Simulation summary

[DFT-PBEsol] beta-Sn3N4 in P63/m, +1% biaxial strain in the (0001) plane: E_strained − E_unstrained = 2.243 meV atom⁻¹, average in-plane stress (tensile positive) = 2.070 GPa
[DFT-r2SCAN] TiTa5Ru6 in P2/m, no. 10, -2% (010) biaxial strain: average volume per atom = 15 Å³ per atom
[DFT-PBEsol] GaAl3P2As2 in Pm, no. 6, +1.6% axial strain in the [001] direction: average volume per atom = 22 Å³ per atom
[DFT (LDA)] Fe4CoPt3 in I4/mmm, no. 139, (001) in-plane biaxial strain of +2.4%, no out-of-plane cell relaxation: net magnetic moment μ = 1.7 μB/atom
[PET-OMAD-S (machine-learned potential)] ZrSnSe3Te, 2D sheet, in-plane strain: -1.5%, biaxial: lowest ω_opt(Γ) (< 0 if imaginary) = 40.87 1/cm
[DFT-PBE] RbBF4 in Cmcm, no. 63 (remark: doubtful: it includes the strain energy of another functional's geometry): ΔH_f = -3.0 eV/atom [measured: RbBF4 (Pnma): formation enthalpy -3.247 eV/atom (298.15 K, National Bureau of Standards critical evaluation of thermochemical measurements)]
[PBE0@PBE] LiNbO2 in P63/mmc, +1% biaxial strain in the (0001) plane: calculated lowest direct bandgap = 3.023 eV
[DFT-HSE06] HfZrO4 in P-4m2, no. 115, +3% (100) biaxial strain: calculated electronic band gap = 5.9 eV
[DFT-PBEsol] LaMnSi2 in Cmcm, no. 63, -1% (010) biaxial strain: cell parameter a = 4.066 Å, b lattice parameter = 17.66 Å, c = 3.952 Å, calculated density = 5.852 g/cc, mean NN distance = 2.525 Å, min. Mn–1NN distance = 2.335 Å [measured: LaMnSi2 (Cmcm): a = 4.191, b = 17.68, c = 4.073 Å (293 K, diffraction, on the paper's own axes)]
[DFT-PBE] Pb2TiSnO6 in P4/mmm (remark: doubtful): CBM effective mass = 0.76 m0
[DFT (LDA)] B2 YZn in Pm-3m, no. 221, -1% (111) biaxial strain: average volume per atom = 21 Å³ per atom [measured: unstrained YZn (Pm-3m): volume 22.56 Å³/atom (diffraction)]
[HSE06@PBE] WMoS4, 2D sheet, uniaxial ΔL/L_0 = +1% along the in-plane direction orthogonal to a shortest lattice vector: calculated lowest direct bandgap = 2.222 eV
[DFT-PBE] VS2, 2D sheet: spin polarization near E_F = 0.85 %
[DFT-PBEsol] Ti4Si3Ge in P2/m, no. 10: ΔH_f = -0.6 eV/atom
[rigid-ion Morse (force field)] cubic SrTiO3 in Pm-3m: E − E(P4/mbm) = 0.00 meV atom⁻¹
[DFT-r2SCAN] Li2MnNb3O8 in R3m, no. 160: calculated electronic band gap = 0.6 eV
[GW (G0W0@PBE)] HfGeO4 in P-4m2, no. 115: calculated lowest direct bandgap = 1.886 eV
[LDA (VWN)] WMoS2Se2 in P-6m2: calculated lowest direct bandgap = 0.713 eV [measured: WMoS2Se2 (alloy, P63/mmc): optical gap 1.74 eV (nanostructure, UV-Vis absorbance)]
[DFT-PBE] PdAu3 in C2/m, no. 12, +1.6% (100) biaxial strain: cell parameter a = 9.399 Å, b lattice parameter = 3.013 Å, c = 10.07 Å, calculated density = 16.57 g/cc, mean NN distance = 2.850 Å, min. Pd–1NN distance = 2.849 Å
[DFT-PBE] GaAl2P3 in P-3m1, no. 164: ΔH_f = -0.2 eV/atom
[DFT-r2SCAN] PbFe2ZrO6 in R3: calculated lowest direct bandgap = 1.584 eV
[revPBE] GdLaRu4Si4 in Cmmm: net magnetic moment μ = 0.7 μB/atom
[GFN1-xTB (tight binding)] CSi7 in R3m, no. 160: calculated electronic band gap = 0.0 eV
[MACE-MPA-0 (machine-learned potential)] Ni4GeSi3 in Pm, no. 6, +1.5% axial strain in the [001] direction: average volume per atom = 13 Å³ per atom
[DFT-r2SCAN] CoPtNi2 in Pmmm, no. 47 (remark: doubtful: it includes the strain energy of another functional's geometry): ΔH_f = -0.1 eV/atom
[GFN1-xTB (tight binding)] 2H-AlP (remark: without LO-TO splitting): highest optical phonon frequency at Γ = 372 1/cm
[rev-vdW-DF2] Sn2Ge2Se3Te in Pm, -0.8% uniaxial strain along [010] (remark: doubtful: the gap is so narrow that the bands may be inverted): harmonic mean of the directional hole effective masses = 0.230 m0
[DFT-PBE] In4GaAl2P7 in R3m, no. 160, -1% axial strain in the [0001] direction: CBM effective mass = 0.15 m0
[DFT-r2SCAN] LaCrSi2O7 in Cmme, no. 67: net magnetic moment μ = 0.3 μB/atom
[GW (G0W0@PBE)] KNbO3 in Amm2, no. 38, Pm starting geometry: calculated lowest direct bandgap = 4.378 eV
[HSE06@PBE] BiSb3Se2Te4, 2D sheet, in-plane strain: -0.5%, biaxial: calculated electronic band gap = 1.1 eV
[DFT-r2SCAN] Sb2SeTe2, 2D sheet, in-plane strain: +4.8%, biaxial: E_strained − E_unstrained = 35.81 meV atom⁻¹, mean in-plane stress (σ_xx + σ_yy)/2 (negative in compression) = 3.528 N/m